triclinic LiO8 in No. 2
functional: r²SCAN+D3(BJ)
volume: 10 Å^3/atom

tetragonal YPtAu2 in No. 123
functional: TM
volume: 19 Å^3/atom

rhombohedral LiSnAs in No. 166, (10-10) in-plane biaxial strain of -2%
functional: r2SCAN
volume: 22 Å^3/atom

tetragonal CdSnSe2 in No. 123
functional: HSE06
volume: 25 Å^3/atom

tetragonal ZrGeO4 (zirconium orthogermanate) in No. 109
functional: PBEsol
volume: 11 Å^3/atom
expt.: ZrGeO4 (I41/a): volume 10.41 Å³/atom (diffraction)

tetragonal CaYS2 in No. 123
functional: LAK
volume: 22 Å^3/atom

MgCdHg2S4 in I-42m
functional: LDA
volume: 24 Å^3/atom

orthorhombic Ag2ZnGeS2Te2 in No. 42
functional: HSE06
volume: 26 Å^3/atom

Rb2AgRhF6 in Fm-3m
functional: r²SCAN+D3(BJ)
volume: 16 Å^3/atom

tetragonal YMn2GeSi in No. 107
functional: HSE06
remark: doubtful
volume: 18 Å^3/atom

tetragonal In2SnS in No. 122
functional: BEEF-vdW
volume: 33 Å^3/atom

monoclinic RuO4 (ruthenium tetraoxide) in No. 15
functional: BEEF-vdW
volume: 18 Å^3/atom

half-Heusler LiCdSb
functional: B3PW91
volume: 25 Å^3/atom

AgAlO2 in P63/mmc
functional: SCAN
volume: 11 Å^3/atom
expt.: volume 11.09 Å³/atom (diffraction)

rhombohedral SnB2TiS6 in No. 148, (0001) in-plane biaxial strain of -0.5%
functional: HSEsol
volume: 20 Å^3/atom

L12 TiPd3 in Pm-3m, -0.75% biaxial strain in the (111) plane
functional: r2SCAN
volume: 15 Å^3/atom
expt.: unstrained TiPd3 (Pm-3m): volume 13.94 Å³/atom (diffraction)